| Crystal | Symmetry | Method | Formation energy [eV per atom] | experiment |
|---|---|---|---|---|
| tetragonal ZrSc5Si4 | P4/m, tetragonal | DFT-PBE | -0.73 | - |
| rhombohedral MgCaP2S6 | R3, rhombohedral | DFT-r2SCAN | -1.04 | - |
| B33 NiZr | - | DFT-r2SCAN | -0.46 | formation enthalpy = -97.1 kJ/mol (powder, calorimetry) |
| orthorhombic MnHfB4 | Pbam, orthorhombic | DFT-r2SCAN | -0.68 | - |